Cd2ZnTe3 (space group I-4m2), -3% uniaxial strain along [001] by DFT-LDA -> volume 31.1 Å³ per atom
Hf2NiZn3 (space group P6_3/mmc, #194) by GGA-PBE -> volume 16.2 Å³ per atom
NbMo3S3Se2Te3 (space group Pm), +0.75% uniaxial strain along [100] by PBE+D3(BJ) -> volume 20.8 Å³ per atom
Ni4SiGe3 (space group Pm), -1% uniaxial strain along [001] by GGA-PBEsol -> volume 12.8 Å³ per atom
ordered Ta0.5Nb0.5NiAl2 (space group Cm, #8), +0.75% (001) biaxial strain by GGA-PBEsol -> volume 14.5 Å³ per atom
silicon carbide (space group R-3m, #166), +0.8% axial strain in the [11-20] direction by MEAM (force field) -> volume 9.9 Å³ per atom [measured: unstrained SiC (R3m): volume 10.33 Å³/atom (diffraction)]
SnGe9Si6 (space group P3m1), -0.5% uniaxial strain along [0001] by GGA-PBE -> volume 23.1 Å³ per atom
akimotoite (MgSiO3) (space group R-3) by PET-MAD-S 1.6+D3(BJ) (machine-learned potential) -> volume 8.7 Å³ per atom [measured: volume 8.75 Å³/atom (diffraction)]
NbPtSe4 (space group P2/m, #10) by PBE+D3(BJ) -> volume 21.3 Å³ per atom
FePt3 (space group P4/mmm, #123), +0.75% (001) biaxial strain by MEAM (force field) -> volume 14.3 Å³ per atom [measured: unstrained FePt3 (Pm-3m): volume 14.42 Å³/atom (diffraction)]
Ta4AlTe8 (space group F-43m, #216) by SevenNet-l3i5 (machine-learned potential) -> volume 27.5 Å³ per atom
rock-salt rubidium chloride, at a pressure of 1.5 GPa by GGA-PBE -> volume 34.4 Å³ per atom [measured: RbCl (Fm-3m) at ambient pressure: volume 35.63 Å³/atom (diffraction)]
bulk Janus 3R-MoSSe, -3% (0001) biaxial strain by PBE+D3(BJ) -> volume 17.5 Å³ per atom
ordered Mg0.5Zn0.5O (space group Cm, #8) by PBE+D3 -> volume 12.3 Å³ per atom
titanium orthosilicate (space group F-43m, #216) by GGA-PBE -> volume 20.8 Å³ per atom
AuBe5-type ZrNi5 by GGA-PBE -> volume 12.6 Å³ per atom